We ran r²SCAN on NiAu (R-3m) (remark: doubtful) and found that its average volume per atom is 14 Å^3/atom.

When TaNi7 (Fm-3m) (-3% uniaxial strain along [110]) is calculated with r²SCAN-L (remark: doubtful), the magnetic moment is 0.2 Bohr magnetons per atom.

We ran optB88-vdW on Rh3Pt4 (Immm) (8 GPa) and found that its computed bandgap energy is 0.0 eV.

When C2H6Hg (P2_1/c) is calculated with r²SCAN+D3(BJ), the a is 3.855 Å, the b-axis length is 7.539 Å, the c-axis length is 7.398 Å, the density ρ is 4.004 g/cm3, the average nearest-neighbour interatomic distance is 1.203 Å and the conventional-cell β is 117.1 degrees.

When C31H27NO (P1) ((100) in-plane biaxial strain of -1.2%) is calculated with rVV10, the largest N–ligand distance in the first coordination shell is 1.478 Å and the lattice strain perpendicular to the (100) planes is 1.595 %.

When C6H6O4 (P2_1) (4 GPa) is calculated with r²SCAN+D3(BJ), the electron effective mass is 1.79 m0.

We ran r²SCAN on FeIr8 (I4/mmm) ((001) in-plane biaxial strain of +1%) and found that its a is 8.200 Å, its c-axis length is 3.794 Å, its density ρ is 20.75 g/cm3, its average nearest-neighbour interatomic distance is 2.703 Å, its shortest Ir nearest-neighbour distance is 2.699 Å and its largest Ir–ligand distance in the first coordination shell is 2.743 Å.

We ran HSE06+D3 on CH4N2S (P2_1/c) and found that its b-axis length is 7.043 Å, its c-axis length is 13.21 Å, its density ρ is 1.328 g/cm3, its average nearest-neighbour interatomic distance is 1.141 Å and its conventional-cell β is 96.77 degrees. In the lab, CH4N2S (P21/c) shows a = 4.237, b = 7.145, c = 13.009 Å (300 K, synchrotron X-ray powder diffraction, on the paper's own axes) and a density of 1305 kg/m³ (293 K).

We ran rev-vdW-DF2 on LuSe5 (Cmcm) (-1.5% biaxial strain in the (010) plane) and found that its density of states N(E) averaged over approximately EF ± 0.4 eV is 0.459 states/eV per atom, its E(ε) − E(0) is 3.779 meV atom⁻¹ and its mean in-plane stress (negative in compression) is -1.666 GPa.

When Ba2TiNbO6 (P4/mmm) (shear strain of +1.12% between the [100] and [001] directions) is calculated with r²SCAN+rVV10, the density of states N(E) averaged over approximately EF ± 0.2 eV is 0.212 states/eV per atom.

When Mn3B4 (Immm) ((100) in-plane biaxial strain of -1.6%) is calculated with r²SCAN-L, the density of states N(E) averaged over approximately EF ± 0.2 eV is 0.494 states/eV per atom, the spin polarization near the Fermi level is 13.99 % and the maximum atom-resolved spin moment is 1.994 Bohr magnetons. Measurements on unstrained Mn3B4 (orthorhombic, Immm) find an ordered moment of 0.44 μB (for Mn, 4.2 K, Mn II site).

When Ti2NbCo6Ni3 (R3m) is calculated with GGA-PBEsol, the bulk modulus K is 238 GPa.